DFT results

With DFT-PBEsol, we obtain for GaAlN2 [R3m] an electron band mass of 0.22 m₀.
With DFT-PBEsol, we obtain for InScN2 [R3m] (under 10 GPa pressure) a softest optical mode frequency at q = 0 (negative if unstable) of 96.69 cm^-1, a κl,avg (300 K) of 54.09 W/m-K, an in-plane (⊥ c) lattice thermal conductivity at 300 K of 64.76 W/m-K and an average lattice thermal conductivity of the isotopically pure crystal at 300 K of 54.30 W/m-K.
With DFT-PBEsol, we obtain for rock-salt MgSe [Fm-3m] (-1.5% uniaxial strain along [110]) (remark: doubtful) an electron band mass of 0.29 m₀.
Calculations on Hg2Y [P6/mmm] with DFT-PBEsol yield a near-Fermi-level density of states (DOS, window half-width ≈ 0.2 eV) of 0.583 states/eV per atom, a mean carrier speed at the Fermi energy of 6.258 10⁵ m/s, an isotropic shear modulus μ (Hill approximation) of 35.39 GPa, a polycrystalline Young's modulus (Hill) of 92.01 GPa, an elastic tensor component C11 of 156.7 GPa and an elastic tensor component C12 of 71.07 GPa.
With DFT-PBE, we obtain for pyrite FeS2 [Pa-3] (at 10 GPa) (remark: doubtful) a directional harmonic mean hole mass ⟨1/mh*⟩⁻¹ of 3.000 m₀.
With DFT-PBEsol, we obtain for GeSiC2 [R3m] (under biaxial strain of -3.6% in the (11-20) plane) an average volume per atom of 10.9 Å3/atom.
Calculations on WSiAs [P4/nmm] with PET-OMAD-S (machine-learned potential) yield an average volume per atom of 15.1 Å3/atom.
With PET-OMat-S+D3(BJ) (machine-learned potential), we obtain for Ge3Si [P3m1] (under biaxial strain of -1.5% in the (0001) plane) a strain energy Es of 5.584 meV atom⁻¹ and an avg. in-plane stress (+ = tension) of -2.768 GPa.
With DFT-PBEsol, we obtain for NiSi3P4 [I-42m] (biaxially strained by -4.5% in the (001) plane, cell otherwise fixed) a mean nearest-neighbour (NN) spacing of 2.129 Å, a min. Si–1NN distance of 2.188 Å and a longest Si bond length in the first coordination shell of 2.207 Å.
Calculations on Al3NiPtIr [P4mm] with SevenNet-l3i5 (machine-learned potential) yield a softest optical mode frequency at q = 0 (negative if unstable) of 38.60 cm^-1.
With GFN1-xTB (tight binding), we obtain for rock-salt TiC (uniaxially strained by -1.5% along [111], zero transverse strain) a strain energy Es of 3.101 meV atom⁻¹ and a uniaxial tensile stress (negative in compression) of -7.073 GPa.
Calculations on Cd2CaP2 [P-3m1] (under biaxial strain of +1.2% in the (0001) plane) with PET-OMAD-S (machine-learned potential) yield a strain energy Es of 2.613 meV atom⁻¹ and an avg. in-plane stress (+ = tension) of 1.577 GPa.
With DFT (r2SCAN), we obtain for Cd4Sr [I4/mmm] an average volume per atom of 26.7 Å3/atom.
With LDA (VWN), we obtain for D03 AlCu3 a near-Fermi-level density of states (DOS, window half-width ≈ 0.2 eV) of 0.263 states/eV per atom and a mean carrier speed at the Fermi energy of 11.94 10⁵ m/s.
With DFT-PBEsol, we obtain for BAlN2 [R3m] an average volume per atom of 8.2 Å3/atom.
Calculations on InP (under 6 GPa pressure) with GFN1-xTB (tight binding) yield an average volume per atom of 24.8 Å3/atom. In the lab, InP (F-43m) at ambient pressure shows a volume of 25.41 Å³/atom (diffraction).
Calculations on NaNCO [R3m] (+2% biaxial strain in the (0001) plane, other dimensions held) with DFT-PBE yield a directional harmonic mean hole mass ⟨1/mh*⟩⁻¹ of 2.518 m₀.
With DFT-PBEsol, we obtain for B1 CdO (under 8 GPa pressure) a cell length a of 4.631 Å, a ρ of 8.586 g/cm³, a mean nearest-neighbour (NN) spacing of 2.316 Å, a min. Cd–1NN distance of 2.316 Å, a longest Cd bond length in the first coordination shell of 2.316 Å and a volume change of -4.752 %. As measured, CdO (Fm-3m) at ambient pressure has a = 4.695 Å (298 K). As measured, CdO (rock-salt, Fm-3m) at ambient pressure has a density of 8.15 g/cm³.
Calculations on CoAsS [P213] with DFT-PBEsol yield a formation energy per atom of -0.57 eV per atom.
Calculations on α-Mg (under biaxial strain of +1% in the (0001) plane) with EAM (force field) yield a strain energy Es of 0.997 meV atom⁻¹ and an avg. in-plane stress (+ = tension) of 0.671 GPa.
With DFT-PBEsol, we obtain for BiKS2 [R-3m] an average volume per atom of 26.6 Å3/atom. Measurements on it find a volume of 27.18 Å³/atom (293 K, diffraction).
With PET-OMAD-S (machine-learned potential), we obtain for Sc3PbS4 [Pm-3m] an average volume per atom of 19.4 Å3/atom.
With PBE+D3(BJ), we obtain for Al2NP [R3m] (remark: without LO-TO splitting) a highest Γ-point phonon frequency of 646 cm^-1.
Calculations on Si2GeSn [Pmm2] (biaxially strained by +2.25% in the (001) plane, cell otherwise fixed) with DFT-PBEsol (remark: without LO-TO splitting) yield a highest Γ-point phonon frequency of 416 cm^-1.
Calculations on TiHf3 [Pm-3m] with RPBE yield an average volume per atom of 21.9 Å3/atom.
Calculations on Lu2YNa3S6 [C2/m] with PET-OMAD-S (machine-learned potential) yield an aggregate shear-wave velocity VS of 2.344 km s⁻¹ and a Debye temperature derived from elastic moduli of 278.9 K.
Calculations on LiISe3 [P63] with DFT-PBEsol yield an elastic tensor component C13 of -1.01 GPa, an elastic tensor component C33 of 23.22 GPa, an elastic tensor component C44 of 1.18 GPa and a Poisson's ratio (Voigt–Reuss–Hill average) of 0.295.
Calculations on cubic BN (uniaxial strain ∥ [110]: -1.2%) with PET-OMat-S (machine-learned potential) yield an average volume per atom of 5.9 Å3/atom. In the lab, unstrained BN (F-43m) shows a volume of 5.91 Å³/atom (diffraction).
Calculations on rhombohedral perovskite AlLaO3 (under 3 GPa pressure) with HSE06@PBE yield a calculated band gap of 5.89 eV. In the lab, AlLaO3 (perovskite, R-3c) at ambient pressure shows a band gap of 5.6 eV.
With DFT-PBEsol, we obtain for Li4SeS [R-3m] (superlattice period 1 + 1) a K0 of 39 GPa.
With revPBE, we obtain for ZnMgSe2 [P3m1] a calculated band gap of 1.65 eV.
Calculations on Ta2ScYO8 [P2] with DFT-PBEsol yield an isotropic shear modulus μ (Hill approximation) of 49.90 GPa, a polycrystalline Young's modulus (Hill) of 133.1 GPa, a highest zone-center phonon frequency of the computed cell of 810.4 cm^-1, an energy of mixing ΔE_mix (reference states: YTaO4 and ScTaO4, both in space group P2/c) of 21.50 meV atom⁻¹, a Poisson's ratio (Voigt–Reuss–Hill average) of 0.334 and a vL (polycrystal) of 5.287 km s⁻¹.